DFT results

We ran RPBE+D3 on ordered In0.5Ga0.5Se0.5Te0.5 in R3m (+2.4% biaxial strain in (0001), no Poisson relaxation) and found that its computed bandgap energy is 0.19 eV.

When CoSi in P6_3/mmc is calculated with GGA-PBE, the heat of formation is -0.36 eV atom⁻¹. As measured, CoSi (P213) has a formation enthalpy of -94.59 kJ/mol (298 K, Knudsen effusion mass spectrometry).

When PrRu3C2 in P6/mmm is calculated with GGA-PBE, the heat of formation is -0.12 eV atom⁻¹.

When Mg5Hg in P2/m (in the Mg5Zn lattice) is calculated with LAK, the electronic DOS in a window of about ±0.4 eV centered on the Fermi energy is 0.288 states/eV per atom.

When ScAl3O6 in R3 ((0001)-plane biaxial strain: -1%) is calculated with GGA-PBEsol, the elastic strain energy is 3.205 meV atom⁻¹ and the average in-plane stress (σxx + σyy)/2 (tensile > 0) is -5.236 GPa.

We ran LDA on ordered Cd0.5Hg0.5S in P3m1 and found that its volume per atom is 24.4 A^3/atom.

When In2AsSb in P-4m2 is calculated with LDA, the heat of formation is -0.13 eV atom⁻¹.

When Cd2HfGeO6 in R3 is calculated with GGA-PBE, the computed bandgap energy is 1.90 eV.

We ran vdW-DF-C09 on Pd2In3 in C2/m (P = 0.5 GPa) and found that its electronic DOS in a window of about ±0.2 eV centered on the Fermi energy is 0.406 states/eV per atom.

When MgGaTe2I in P2/m is calculated with PET-OMAD-S (machine-learned potential), the volume per atom is 30.7 A^3/atom.

We ran PET-MAD-S 1.6 (machine-learned potential) on GaAlSb2 in Cm and found that its incompressibility is 50 GPa.

We ran PET-OMat-S (machine-learned potential) on ordered RuGe0.25Si0.75 in R3 (uniaxial [0001] strain of +2.4%, laterally clamped) and found that its elastic strain energy is 7.623 meV atom⁻¹ and its uniaxial normal stress (compression negative) is 7.298 GPa.

We ran PET-OMAD-S (machine-learned potential) on TiTaRuCu in F-43m and found that its frequency of the lowest Γ-point optical mode (negative values denote imaginary frequencies) is 90.58 cm^-1.

When Cu3Ag3Sn2 in R3m is calculated with MACE-MPA-0 (machine-learned potential), the volume per atom is 17.1 A^3/atom.

We ran GGA-PBE on Li2ScTaS4 in P2/m and found that its length of lattice vector a is 6.133 angstrom, its b-axis lattice constant is 3.495 angstrom, its unit-cell edge length c is 6.308 angstrom, its D_calc is 4.519 g/cc, its average nearest-neighbor distance ⟨dNN⟩ is 2.543 angstrom and its interaxial angle β in the conventional cell is 90.29 °.

When VF2 in P4_2/mnm (+1% biaxial strain in (001), no Poisson relaxation) is calculated with r²SCAN0, the computed bandgap energy is 4.26 eV.